When cubic Br12Cs4Pb3Sn [Im-3m] is calculated with PET-OMat-S+D3(BJ) (machine-learned potential), the ΔHf is -1.53 eV per atom.
We ran LDA on the (1 1 0) facet of zinc-blende tantalum(IV) carbide (d_slab = 8.4 Å) and found that its specific surface energy is 2.60 J/m^2. Experiment gives TaC (phase not stated) a mean surface energy of 1.29 J/m² (1373 K).
We ran LDA on ScNbPTe2 [R3m] and found that its density of states within about 0.2 eV of the Fermi energy is 0.693 states/eV per atom.
When a two-dimensional (2D) nanosheet of epsilon-indium(II) selenide (3-layer-thick film) is calculated with HSEsol, the computed min. direct gap is 1.484 eV. Experimentally, InSe (P-6m2) has an optical gap of 1.9 eV (film, 2 layers, 300 K, photoluminescence).
We ran LDA on ScVB4 [Pmmm] and found that its density of states within about 0.4 eV of the Fermi energy is 0.240 states/eV per atom.
When monoclinic Mo3S4Te2 [Cm] is calculated with MACE-MPA-0+D3(BJ) (machine-learned potential), the ΔHf is -0.71 eV per atom.
When the (1 1 0) facet of orthorhombic MoW2 [Cmme] (d_slab = 3.8 Å) is calculated with LDA, the specific surface energy is 3.63 J/m^2.
We ran rev-vdW-DF2 on a selenium-on-tellurium substitution (next to 3 Mo) in hexagonal MoTe4W [P-6m2] (substitution level 1/16) and found that its energy of substitution is -0.55 eV.
We ran MACE-MPA-0 (machine-learned potential) on a neutral missing oxygen atom (next to 3 Ge) in orthorhombic GeO4Sn [Pmn21] (24-atom supercell, elemental reference states) and found that its formation energy E_f is 4.24 eV.
We ran PBEsol+SOC on the (0 0 1) facet of orthorhombic GeSiW [Cmcm] (d_slab = 11.5 Å) and found that its vacuum work function is 4.43 eV.
When the (11-20) facet of rhombohedral GaInPSb [R3m] (d_slab = 4.2 Å) is calculated with PBEsol, the ionization potential is 5.22 eV.
We ran PBE on the (1 1 0) facet of orthorhombic Cu3Ni [Pmmm] (d_slab = 4.1 Å) (remark: doubtful: it includes the strain energy of another functional's geometry) and found that its specific surface energy is 1.89 J/m^2.
We ran r²SCAN on a (001) film of WMo (about 13 Å thick ({110} on the underlying cubic axes), with Re for the outermost Mo) and found that its computed bandgap energy is 0.00 eV.
We ran PBEsol on the (1 1 0) facet of L10 CoNi (d_slab = 6.9 Å) and found that its density of states within about 0.2 eV of the Fermi energy is 1.349 states/eV per atom and its highest spin magnetic moment among all atomic sites is 1.852 μ_B.
When a neutral missing zinc atom (site 1 of 4) in rhombohedral Mg3O7Zn4 [R3m] (42-atom simulation cell) is calculated with r2SCAN+D4, the M_tot per cell is 1.994 μ_B and the highest spin magnetic moment among all atomic sites is 0.364 μ_B.
We ran WC on the (1 0 0) facet of tetragonal C2GeSi2Sn [I-4m2] (d_slab = 5.2 Å) (remark: doubtful) and found that its density of states within about 0.2 eV of the Fermi energy is 0.478 states/eV per atom.